HSE gives La3Au3As4 (I-43d) a calculated minimum direct energy gap of 1.19 eV and a calculated band gap including spin-orbit coupling of 1.05 eV.

HSE gives Zn$_{2}$Sb$_{3}$As (P2$_{1}$/c, monoclinic) a calculated minimum direct energy gap of 0.59 eV.

HSE predicts that Ga3CoNa4O8 (R-3m) has a calculated minimum direct energy gap of 4.46 eV and a calculated band gap including spin-orbit coupling of 4.24 eV.

HSE gives HgCuAgSiTe$_{4}$ (I$\bar{4}$, tetragonal) a calculated minimum direct energy gap of 0.67 eV.

r²SCAN gives CaAgI3 (C2/c) a calculated minimum direct energy gap of 3.12 eV.

HSE gives magnesium orthogermanate (Imma, orthorhombic) a calculated minimum direct energy gap of 5.06 eV. When Mg2GeO4 (spinel, Fd-3m) is measured, the optical gap is 5.1 eV (film, spectroscopic ellipsometry).

HSE predicts that AlGaB$_{2}$As$_{4}$ (I$\bar{4}$, tetragonal) has a calculated minimum direct energy gap of 1.58 eV.

r2SCANh gives Si$_{3}$Se (Cmcm, orthorhombic) a calculated minimum direct energy gap of 0.58 eV, a density ρ of 3.00 g cm⁻³ and a formation energy ΔE$_{cp}$ relative to the most competing phases of 55 meV atom⁻¹.

HSE predicts that Al$_{2}$TeO$_{6}$ (Pbcn, orthorhombic) has a calculated minimum direct energy gap of 4.46 eV.

HSE predicts that Ga$_{5}$Sb$_{4}$P (I$\bar{4}$, tetragonal) has a calculated minimum direct energy gap of 1.06 eV.

HSE gives In$_{4}$Te$_{2}$S (P2/m, monoclinic) a calculated minimum direct energy gap of 0.38 eV.

HSE predicts that indium(III) nitride (P4$_{2}$/mnm, tetragonal) has a calculated minimum direct energy gap of 0.78 eV. As measured, InN (wurtzite, P63mc) has a band gap of 0.7 eV (298 K, approximate).

HSE predicts that SnSe (P21/m) has a calculated minimum direct energy gap of 1.09 eV, a density ρ of 5.99 g cm⁻³ and a formation energy ΔE$_{cp}$ relative to the most competing phases of 16 meV atom⁻¹. Experiment gives SnSe (orthorhombic layered, Pnma) a smallest direct gap of 1.06 eV (single crystal, 300 K, spectroscopic ellipsometry). Experiment gives SnSe (orthorhombic, Pnma) a density of 6.19 g/cm³.

HSE predicts that ScHS (P$\bar{6}$m2, hexagonal) has a calculated minimum direct energy gap of 1.71 eV.

HSE predicts that Ge$_{4}$SbPTe$_{4}$ (R3m, rhombohedral) has a calculated minimum direct energy gap of 0.70 eV.

HSEsol predicts that Sc$_{4}$Ag$_{3}$NaS$_{8}$ (R$\bar{3}$m, rhombohedral) has a calculated minimum direct energy gap of 2.61 eV, a density ρ of 4.30 g cm⁻³ and a formation energy ΔE$_{cp}$ relative to the most competing phases of 30 meV atom⁻¹.

HSE predicts that zinc silicon arsenide (I2$_{1}$2$_{1}$2$_{1}$, orthorhombic) has a calculated minimum direct energy gap of 1.72 eV. In experiments on ZnSiAs2 (chalcopyrite, I-42d), the smallest direct gap is 2.13 eV (298 K).

r2SCAN+rVV10 gives AlSi$_{4}$P (P3m1, trigonal) a calculated minimum direct energy gap of 1.89 eV.

HSE gives Hg2Si3S8 (P-4) a calculated minimum direct energy gap of 3.07 eV and a calculated band gap including spin-orbit coupling of 3.07 eV.

HSE gives PbK$_{4}$Ge$_{3}$ (P$\bar{4}$3n, cubic) a calculated minimum direct energy gap of 1.38 eV.

r2SCAN+U predicts that RhPt$_{2}$CuO$_{6}$ (C2/m, monoclinic) has a calculated minimum direct energy gap of 1.60 eV.

HSE06+D3 gives Na4CaBi2 (P21/m) a calculated minimum direct energy gap of 0.66 eV, a density ρ of 4.76 g cm⁻³ and a formation energy ΔE$_{cp}$ relative to the most competing phases of 32 meV atom⁻¹.

r2SCANh predicts that Ca$_{2}$CN$_{2}$Cl$_{2}$ (C2/m, monoclinic) has a calculated minimum direct energy gap of 5.96 eV and a density ρ of 2.48 g cm⁻³.

HSE predicts that CdGaAsS (Pmm2) has a calculated minimum direct energy gap of 1.18 eV and a density ρ of 4.98 g cm⁻³.

HSE predicts that BeZn$_{3}$Se$_{4}$ (P$\bar{4}$3m, cubic) has a calculated minimum direct energy gap of 2.99 eV.

r2SCANh gives Cu$_{2}$CaO$_{4}$ (I4$_{1}$/a, tetragonal) a calculated minimum direct energy gap of 1.94 eV, a density ρ of 5.06 g cm⁻³ and a formation energy ΔE$_{cp}$ relative to the most competing phases of -41 meV atom⁻¹.

HSE gives YSi$_{3}$O (P$\bar{3}$m1, trigonal) a calculated minimum direct energy gap of 1.95 eV.

HSE gives thorium orthosilicate (P2$_{1}$/c, monoclinic) a calculated minimum direct energy gap of 7.03 eV.

HSE06+D3 gives CuZnAuSiTe4 (I-4) a calculated minimum direct energy gap of 1.39 eV, a density ρ of 6.75 g cm⁻³ and a formation energy ΔE$_{cp}$ relative to the most competing phases of 16 meV atom⁻¹.

HSE predicts that monoclinic yttrium oxytungstate has a calculated minimum direct energy gap of 4.89 eV.

HSE predicts that NbIrRbO$_{6}$ (P2, monoclinic) has a calculated minimum direct energy gap of 1.70 eV.

HSE predicts that thallium arsenic selenide (R3m, rhombohedral) has a calculated minimum direct energy gap of 1.39 eV. When Tl3AsSe3 (R3m) is measured, the band gap is 1.3 eV.